Simulation summary

[PBE] Rb2HfF6 [Fm-3m]: volume per atom = 20.9 Å³/atom [measured: Rb2HfF6 (P-3m1): volume 17.43 Å³/atom (diffraction)]
[r2SCANh] BaBe2N2 [I4/mcm]: volume per atom = 13.4 Å³/atom
[r2SCAN+U] Cs2NiI4 [I4/mmm]: volume per atom = 43.6 Å³/atom
[r2SCAN+U+rVV10] Co2TiCl7 [P2/c]: volume per atom = 25.7 Å³/atom
[r2SCAN+rVV10] Na2PtAs2 [Cmcm]: volume per atom = 21.9 Å³/atom
[r²SCAN] ZrAg2Cd [Fm-3m]: volume per atom = 18.9 Å³/atom
[PBE] BaAu2O4 [I41/a]: volume per atom = 15.8 Å³/atom [measured: volume 15.14 Å³/atom (diffraction)]
[r²SCAN] Mn3RhPt4 [Cmmm]: volume per atom = 14.6 Å³/atom
[r²SCAN] ScMg5Cu3 [C222]: volume per atom = 18.1 Å³/atom
[r2SCAN+rVV10] KTaSe3 [Cmc21]: volume per atom = 27.3 Å³/atom
[r²SCAN] Gd2Th5O13 [P1]: volume per atom = 15.1 Å³/atom
[r²SCAN] BaRh4Ge4 [I4/m], without spin polarization: volume per atom = 20.7 Å³/atom
[PBE] SrPt3Al2 [P6/mmm]: volume per atom = 18.6 Å³/atom [measured: volume 18.02 Å³/atom (293 K, diffraction)]
[r2SCAN+D4] GeI4Br [P-1]: volume per atom = 42.4 Å³/atom
[r2SCAN+U] FeCrCl2F4 [P42nm]: volume per atom = 14.6 Å³/atom
[PBE] Ag2BaGeSe4 [I222]: volume per atom = 27.9 Å³/atom [measured: volume 26.44 Å³/atom (diffraction)]
[r²SCAN] YIr5 [P6/mmm]: volume per atom = 17.2 Å³/atom
[r²SCAN] NbReOs2 [Cmcm]: volume per atom = 15.1 Å³/atom
[PBE+U] CsTlMnCl6 [F-43m]: volume per atom = 31.5 Å³/atom
[r2SCAN+rVV10] MnP4 [C2/c]: volume per atom = 14.8 Å³/atom [measured: MnP4 (P-1): volume 14.60 Å³/atom (diffraction)]
[r2SCAN+rVV10] Y2ThGeSe3 [Cc]: volume per atom = 24.0 Å³/atom
[r²SCAN] Fe5NiAs6 [C2/m]: volume per atom = 14.7 Å³/atom
[r²SCAN] ordered Mg0.25Hg0.5Zn0.25Pt [P4/mmm]: volume per atom = 16.1 Å³/atom
[r2SCAN+rVV10] MoCl3 [Pm-3m]: volume per atom = 28.5 Å³/atom [measured: MoCl3 (C2/c): volume 22.32 Å³/atom (diffraction)]